DFT (PBE) predicts that Nb3V (Pmma, no. 51) has a density of states within about 0.2 eV of the Fermi level of 1.422 states/eV per atom. DFT (r2SCAN) predicts that a neutral zirconium vacancy (V_Zr) in ZrPtSi (Pnma, no. 62) (24-site supercell) has a mean outward shift of the defect site's first shell of neighbours of -0.031 Å and a largest shift of a host atom of 0.125 Å. DFT (r2SCAN) predicts that a (11-20)-oriented ordered Mg0.5Zn0.5O surface (P3m1, no. 156) (9.8 Å slab) has a calculated band gap of 2.60 eV. Experiment gives Mg0.5Zn0.5O (alloy, P63mc) a band gap of 4.5 eV (film). r2SCAN0 predicts that a nitrogen dopant on an oxygen site (N_O) (next to 1 Zr) in lead zirconate titanate 50/50 (Pb2ZrTiO6) (P4mm, no. 99) (1 in every 24 substituted) has a calculated widest gap near the Fermi level of 2.292 eV, a calculated gap between filled and empty levels of 0.000 eV and a largest spin moment on one atom of 0.649 μB. PBE+D4 gives Ga5P3As2 (I-4m2) a calculated smallest direct gap of 0.914 eV. Measurements on GaP0.6As0.4 (alloy, F-43m) find a smallest direct gap of 2.16 eV (polycrystal, 1e+17 carriers per cm³, 300 K, electroreflectance). DFT (PBEsol) predicts that a (110)-oriented CoPt3Ni2 surface (P4/mmm, no. 123) (3.8 Å slab) has a net magnetic moment of 0.82 μB per atom. PBE+D4 gives the (110) surface of rock-salt RbH (Fm-3m) (4.2 Å film) an ionization potential of 3.20 eV. DFT (PBEsol) gives a slab cut parallel to the (10-10) plane of indium mononitride (InN) (ca. 12 Å thick) a lattice constant a of 3.531 Å, a lattice constant b of 5.703 Å, a mean distance to the nearest neighbour of 2.104 Å and a height between the outermost atoms of 10.21 Å. PBE+rVV10L predicts that Co2TiSnO6 (R3, no. 146) (remark: doubtful: it includes the strain energy of another functional's geometry) has an energy of mixing from CoTiO3 and CoSnO3 in the R-3 structure of 28.14 meV/atom. DFT (PBE) gives a gold dopant on a nickel site (Au_Ni) in Ni2In-type MnNiGe (25% Au doping) a density of states within about 0.4 eV of the Fermi level of 0.609 states/eV per atom, a spin polarisation near the Fermi level of -14.72 %, a net spin moment of the cell of 12.44 μB and a largest spin moment on one atom of 3.503 μB. DFT (r2SCAN) predicts that germanium (Ge) (Ia-3, no. 206) has a density of states within about 0.4 eV of the Fermi level of 0.191 states/eV per atom. r2SCAN+D4 predicts that a sheet of In4Se3S (C2/m) (1 layer) (remark: doubtful) has an ionization potential of 6.35 eV. RPBE predicts that a (11-20)-oriented MgCd2Te3 surface (P3m1, no. 156) (4.7 Å slab) has a calculated smallest direct gap of 2.461 eV. PBE+D3(BJ) gives a sheet of Hf3S5Te (Cm) (2 layers) a cleavage energy of 0.40 J/m². rSCAN predicts that Ge3SSeTe (Cm) has a calculated widest gap near the Fermi level of 0.463 eV and a calculated gap between filled and empty levels of 0.463 eV. DFT (PBEsol) gives a neutral zirconium vacancy (V_Zr) in zirconium silicon sulfide (ZrSiS) (Cmme, no. 67) ((110) biaxial strain ε = +1.6%, 24-atom cell, relative to the pure elements) a formation energy of 4.78 eV.